{"compound": "Tl3Cd2Cl7", "space_group": "I4/mmm", "method": "SevenNet-0 (machine-learned potential)", "V/N [Å³ per atom]": 30.6}
{"compound": "tetragonal MgB2C2", "space_group": "I4/mcm", "method": "GGA-PBEsol", "static dielectric constant": 34.6}
{"compound": "hexagonal Rh3Ru3MoTa", "space_group": "P-6m2", "method": "r2SCAN+D3(BJ)", "V/N [Å³ per atom]": 14.0}
{"compound": "monoclinic Sc2Cu2SO3", "space_group": "Cm", "method": "HSE06 hybrid DFT", "theoretical bandgap energy [eV]": 2.55}
{"compound": "orthorhombic AlBP2", "space_group": "Pmc21", "method": "TPSS", "theoretical minimum direct band gap [eV]": 0.735}
{"compound": "tetragonal BiLaO2S", "space_group": "I4mm", "method": "B3PW91", "theoretical minimum direct band gap [eV]": 3.186}
{"compound": "roquesite (copper indium disulfide)", "system": "+1% biaxial strain in the (001) plane", "method": "SOGGA", "lowest optical phonon frequency at Γ (imaginary shown as negative) [cm⁻¹]": 70.61}
{"compound": "monoclinic Lu2Ge2O7 (lutetium digermanate)", "space_group": "C2/m", "system": "on the lattice of Lu2Si2O7", "method": "HISS", "theoretical minimum direct band gap [eV]": 7.035}
{"compound": "CuZnAl4", "space_group": "I41/amd", "method": "DFT-LDA", "formation enthalpy [eV/atom]": -0.10}
{"compound": "monoclinic TcBa2H7", "space_group": "Cm", "method": "HSE06 hybrid DFT", "remark": "without LO-TO splitting", "maximum zone-center phonon frequency (no LO-TO splitting) [cm⁻¹]": 1964}
{"compound": "D019 Fe3Sn", "space_group": "P63/mmc", "system": "+1% uniaxial strain along [1-100], other dimensions held", "method": "PET-OMat-S (machine-learned potential)", "remark": "without LO-TO splitting", "maximum zone-center phonon frequency (no LO-TO splitting) [cm⁻¹]": 261}
{"compound": "tetragonal FeTi4", "space_group": "I4/m", "system": "+1.6% biaxial strain in the (001) plane", "method": "MACE-MPA-0 (machine-learned potential)", "lowest optical phonon frequency at Γ (imaginary shown as negative) [cm⁻¹]": 82.38}
{"compound": "trigonal Nb2SrBa3O9", "space_group": "P-3m1", "system": "-1.2% biaxial strain in the (0001) plane", "method": "PET-OMat-S+D3(BJ) (machine-learned potential)", "V/N [Å³ per atom]": 15.8, "experiment": "unstrained Nb2SrBa3O9 (P63/mmc): volume 16.33 Å³/atom (diffraction)"}
{"compound": "cubic SnPt", "space_group": "P213", "method": "HISS", "V/N [Å³ per atom]": 19.4, "experiment": "SnPt (P63/mmc): volume 19.91 Å³/atom (diffraction)"}
{"compound": "tetragonal InCr4", "space_group": "I4/m", "method": "r2SCAN meta-GGA", "V/N [Å³ per atom]": 13.0}
{"compound": "hexagonal InTi2", "space_group": "P63/mmc", "method": "r2SCAN meta-GGA", "formation enthalpy [eV/atom]": -0.19}
{"compound": "orthorhombic Ta4CN3", "space_group": "Cmm2", "method": "HSE06 hybrid DFT", "remark": "doubtful: it includes the strain energy of another functional's geometry", "formation enthalpy [eV/atom]": -1.05}
{"compound": "HfTiSe4", "space_group": "P2/m", "system": "at 4 GPa", "method": "DFT-LDA", "V/N [Å³ per atom]": 20.1}
{"compound": "β-Ge3N4", "space_group": "P63/m", "system": "at 10 GPa", "method": "r2SCAN meta-GGA", "volumetric change [%]": -4.494}
{"compound": "PbAg2Se2", "space_group": "P-3m1", "method": "revTPSS", "remark": "doubtful: the gap is so narrow that the bands may be inverted", "average electron effective mass [m₀]": 0.12}
{"compound": "Sr3FeCu2O6", "space_group": "C2/m", "system": "on the lattice of Ca3FeCu2O6", "method": "DFT-LDA", "density of states within about 0.4 eV of the Fermi energy [states/eV per atom]": 0.288, "spin polarisation near the Fermi level [%]": -55.55, "highest spin magnetic moment among all atomic sites [μB]": 2.518}
{"compound": "tetragonal ScMg2Ge", "space_group": "P4/mmm", "method": "r2SCAN meta-GGA", "formation enthalpy [eV/atom]": -0.39}
{"compound": "monoclinic ZnSrTeO5", "space_group": "C2/c", "method": "HSE06 hybrid DFT", "remark": "without LO-TO splitting", "maximum zone-center phonon frequency (no LO-TO splitting) [cm⁻¹]": 816}
{"compound": "monoclinic BiIn2LaTe2S2", "space_group": "P2/m", "method": "PET-OMat-S (machine-learned potential)", "G_VRH [GPa]": 15.79, "E_VRH [GPa]": 40.51, "highest Γ-point phonon frequency of the simulation cell [cm⁻¹]": 209.5, "Poisson's ratio (Hill)": 0.282, "isotropic aggregate VP [km s⁻¹]": 3.038, "vt (polycrystal) [km s⁻¹]": 1.673}